Simulation summary

1. magnesium aluminate spinel [Fd-3m, #227], +0.8% uniaxial strain along [110]: PET-MAD-S 1.6 (machine-learned potential) average volume per atom 9.4 Å³/atom [expt.: unstrained MgAl2O4 (Fd-3m): volume 9.87 Å³/atom (diffraction)]
2. YNiB2 [Amm2, #38], at 2 GPa: GGA-PBEsol average volume per atom 13.1 Å³/atom